Pt2Mo-type VNi2 (space group Immm), (1 1 0) slab, slab thickness = 6.1 Å by PET-OMat-S (machine-learned potential) → surface energy per unit area 2.35 J/m²
BiSbSeTe2 (space group R3m), ultrathin sheet, 2-layer by PBE+D3(BJ) (remark: doubtful) → E_vac − E_CBM 4.54 eV
SnSTe (space group P3m1), ultrathin sheet, 5-layer by r2SCAN+D3(BJ) (remark: doubtful) → electron work function 5.72 eV
Ba2LaNbO6 (space group C2/m), (0 1 0) slab, slab thickness = 9.1 Å by WC → valence band maximum below the vacuum level 4.83 eV
Li2ZrTeO6 (space group R3), neutral Zr vacancy, 40-atom cell by mBJ → total spin magnetic moment of the cell 4 μB, largest atomic spin magnetic moment 0.747 μB
SbGaSe2Te (space group C2/m) by PBE+D3(BJ) → formation energy -0.24 eV per atom
ScCdInO4 (space group R3m), neutral vacancy on the Cd sublattice, cell size N_atoms = 49 by B3LYP+D3(BJ) → computed widest DOS gap near the Fermi level E_F 1.611 eV, computed energy gap between occupied and unoccupied states 1.026 eV, total spin magnetic moment of the cell 2 μB, largest atomic spin magnetic moment 0.549 μB
GeHfO4 (space group P63mc), As substituting for O (site 1 of 2), 1 in 24 by DFT (LDA) → computed widest DOS gap near the Fermi level E_F 2.293 eV, computed energy gap between occupied and unoccupied states 0.835 eV
MgZn2O3 (space group P21), neutral O interstitial, cell size N_atoms = 24 by HSE06@PBE → computed widest DOS gap near the Fermi level E_F 3.399 eV, computed energy gap between occupied and unoccupied states 3.399 eV [measured: MgZn2O3 (alloy, P63mc): band gap = 3.99 eV (film, optical transmission)]
BaScGeH (space group P-6m2), Cs substituting for Ba, substitution level 1/8 by PW91 (remark: doubtful: it includes the strain energy of another functional's geometry) → substitution energy E_sub 1.85 eV
GeSb (germanium antimonide) (space group Fm-3m), (0 0 1) slab, slab thickness = 11.4 Å by DFT-PBEsol → DOS near E_F (about ±0.2 eV) 0.461 states/eV per atom
BaTaO3 (space group Pm-3m) by DFT-PBEsol → unit-cell edge length a 4.083 Å, ρ_calc 8.936 g/cm^3, average nearest-neighbor distance ⟨d_NN⟩ 2.211 Å, mean Ta–neighbor distance (6 nearest neighbors) 2.041 Å
NaAu2CdGe2 (space group Imm2) by DFT-PBEsol → lowest zone-center optical phonon frequency (negative if imaginary) 41.49 cm^-1
VMoB4 (space group Pmmm), neutral V vacancy, 24-atom cell, from the pure elements by DFT-PBEsol → defect formation enthalpy ΔH_f 1.82 eV
InGa5Al2P8 (space group I-4) by GFN1-xTB (tight binding) → average volume per atom 22.5 Å³/atom
BaCa2NSb (space group P4/mmm), O substituting for N, doped with 25% oxygen by SCAN (remark: doubtful) → total spin magnetic moment of the cell 0.481 μB, largest atomic spin magnetic moment 0.044 μB